DFT results

formula, symmetry, case, method, remark, result, experimental value
Mn3CrMo2, No. 166, -, BLYP, -, density of states within about 0.2 eV of the Fermi level 1.564 states/eV per atom, -
RuTi2Ta2, No. 139, -, DFT-LDA, -, computed band gap 0.00 eV, -
SiO2, No. 182, under uniaxial strain of +1.6% in the [0001] direction, SCAN+rVV10, -, volume 15.6 Å³ per atom, unstrained SiO2 (P3221): volume = 12.55 Å³/atom (diffraction)
VWTa2S8, No. 25, -, r2SCAN+D3(BJ), -, volume 18.7 Å³ per atom, -
CdZn3Mg2Se2Te4, No. 5, -, DFT (PBEsol), -, hole mass (harmonic mean over directions) 0.256 m_e; shear modulus (Hill average) 17.76 GPa; Young's modulus (Hill average) 47.32 GPa; highest zone-centre vibration of the computed cell 281.9 cm⁻¹; energy of mixing from MgZn2SeTe2 and MgCd2SeTe2 in the Imm2 structure 4.893 meV/atom; Poisson's ratio (Hill average) 0.332, -
PdTi5, No. 65, -, DFT (PBEsol), without LO-TO splitting, highest zone-center phonon frequency 274 cm⁻¹, -
WSe4, No. 124, -, HSE06 hybrid DFT, -, computed band gap 0.00 eV, -
CuWHf, No. 129, -, HSE06 hybrid DFT, -, volume 16.4 Å³ per atom, -
Al2GaN3, No. 164, -, PET-OMAD-S (machine-learned potential), -, mean lattice thermal conductivity at 300 K 17.08 W/(m K); lattice thermal conductivity across the c axis at 300 K 18.31 W/(m K); lattice thermal conductivity along the c axis at 300 K 14.63 W/(m K); mean lattice thermal conductivity at 300 K with a single isotope of each element 17.21 W/(m K), -
Pb3GeS3Se, R3m, -, DFT (PBEsol), -, formation energy -0.46 eV per atom, -
HfO2, No. 31, "+2.25% shear, axes [100] and [010]", GW (G0W0 from LDA), -, computed smallest direct gap 5.929 eV, unstrained HfO2 (phase not stated): smallest direct gap = 5.9 eV
Y3Sb2Te, No. 164, -, r2SCAN meta-GGA, without LO-TO splitting, highest zone-center phonon frequency 176 cm⁻¹, -
Ti3Te, No. 221, -, OFR2, -, computed band gap 0.00 eV, -
CuGaSeTe, I212121, +2.4% biaxial strain in the (100) plane, r2SCAN meta-GGA, -, computed band gap 0.36 eV, "CuGaSeTe (I-42d): band gap = 1.4 eV (film, optical transmittance and reflectance)"
MgRh2In, Fm-3m, -, SG4, without LO-TO splitting, highest zone-center phonon frequency 290 cm⁻¹, -
KSeO2Br, No. 11, -, r2SCAN meta-GGA, -, volume 24.2 Å³ per atom, -
In2MgP2, No. 166, -, vdW-DF-cx, doubtful: it includes the strain energy of another functional's geometry, formation energy -0.28 eV per atom, -
CaCu2Sn2, C2/m, -, SG4, -, volume 20.7 Å³ per atom, -
Ru2VZr, No. 123, -, MACE-MPA-0 (machine-learned potential), -, elastic constant C44 69.77 GPa; Poisson's ratio (Hill average) 0.338; longitudinal speed of sound in a polycrystal 5.670 km/s; transverse speed of sound in a polycrystal 2.804 km/s; elastic Debye temperature 374.7 K, -
MoPdGe, P-62m, -, r2SCAN+SOC, -, density of states within about 0.2 eV of the Fermi level 0.762 states/eV per atom, -
Ce4Mn4Si3Ge, I4mm, -, r2SCAN meta-GGA, -, volume 18.7 Å³ per atom, -
HfNa2Cl4Br2, No. 87, -, DFT (PBEsol), doubtful, mean electron effective mass 2.67 electron masses, -
CuAuCaSi2, No. 119, -, DFT (PBEsol), -, bulk modulus 105 GPa, -
KNaAu2Te2, Amm2, -, DFT (PBEsol), doubtful: it relaxed to a cell whose proportions differ from the given one's by over 8%, hole mass (harmonic mean over directions) 0.542 m_e, -